First-principles data

Formula & Space group & Method & Result & experimental value \\
\hline
orthorhombic CuHgSeBr & Pmma & r2SCAN+D4 & minimum splitting between the top two valence bands near the VBM 0.00 eV; effective hole mass mh* along the direction of smallest mass 0.92 m_0; mh* along the heaviest direction 28.52 m_0; splitting between the top two valence bands at the VBM 0.15 eV; hole effective mass averaged in the layer plane 1.46 m_0 & - \\
β-bismuth monoiodide & C2/m & r2SCAN+D4 & minimum splitting between the top two valence bands near the VBM 0.29 eV; effective hole mass mh* along the direction of smallest mass 0.54 m_0; mh* along the heaviest direction 13.8 m_0; splitting between the top two valence bands at the VBM 0.51 eV; maximum electron or hole effective mass over all directions 13.8 m_0 & - \\
hexagonal ordered W0.5Mo0.5Se2 & P-6m2 & r2SCAN+D4 & minimum splitting between the top two valence bands near the VBM 0.19 eV; effective hole mass mh* along the direction of smallest mass 0.86 m_0; mh* along the heaviest direction 1.38 m_0; splitting between the top two valence bands at the VBM 0.75 eV; hole effective mass averaged in the layer plane 0.86 m_0 & - \\
monoclinic ThTe2I2 & C2/m & r2SCAN+D4 & minimum splitting between the top two valence bands near the VBM 0.25 eV; effective hole mass mh* along the direction of smallest mass 0.81 m_0; mh* along the heaviest direction 43.95 m_0; splitting between the top two valence bands at the VBM 0.41 eV; hole effective mass averaged in the layer plane 2.43 m_0; abs(Ec↑ − Ec↓) 0.00 eV & - \\
orthorhombic TaNS & Pmmn & r2SCAN+D4 & minimum splitting between the top two valence bands near the VBM 0.44 eV; effective hole mass mh* along the direction of smallest mass 0.15 m_0; mh* along the heaviest direction 2.38 m_0; splitting between the top two valence bands at the VBM 0.52 eV; hole effective mass averaged in the layer plane 0.20 m_0 & - \\
orthorhombic AgHgGaSe3 & C2221 & r2SCAN+D4 & minimum splitting between the top two valence bands near the VBM 0.08 eV; effective hole mass mh* along the direction of smallest mass 1.04 m_0; mh* along the heaviest direction 2.01 m_0; splitting between the top two valence bands at the VBM 0.23 eV & - \\
hexagonal tungsten disulfide & P-6m2 & r2SCAN+D4 & minimum splitting between the top two valence bands near the VBM 2.03 eV; effective hole mass mh* along the direction of smallest mass 0.66 m_0; mh* along the heaviest direction 1.08 m_0; splitting between the top two valence bands at the VBM 2.18 eV; mean conduction-band effective mass parallel to the layers 0.46 m_0 & WS2 (single layer, P63/mmc): hole mass = 0.4 m_e (monolayer, film, 110 K, ARPES) \\
orthorhombic Hg2AsI & Pmma & r2SCAN+D4 & minimum splitting between the top two valence bands near the VBM 0.00 eV; effective hole mass mh* along the direction of smallest mass 0.23 m_0; mh* along the heaviest direction 15.91 m_0; splitting between the top two valence bands at the VBM 0.04 eV; average effective mass of the heavier carrier 0.59 m_0 & - \\